- Ga2AlAs3 [Cm]: GFN1-xTB (tight binding) lowest optical phonon frequency at Γ (imaginary shown as negative) 44.65 cm⁻¹
- trigonal C1 Cd1 Se1 Zr1 [No. 156], +2% [0001] uniaxial strain: SevenNet-l3i5 (machine-learned potential) lowest optical phonon frequency at Γ (imaginary shown as negative) 69.81 cm⁻¹
- cubic Ge [No. 206], -2% biaxial strain parallel to (111): rev-vdW-DF2 average volume per atom 22 Å³/atom; vs experimental value: unstrained Ge (Fd-3m): volume = 22.63 Å³/atom (298 K, diffraction)
- monoclinic Al1 Ga6 In1 P8 [No. 6], -1.6% [010] uniaxial strain: PBE+D3(BJ) theoretical direct band gap 1.256 eV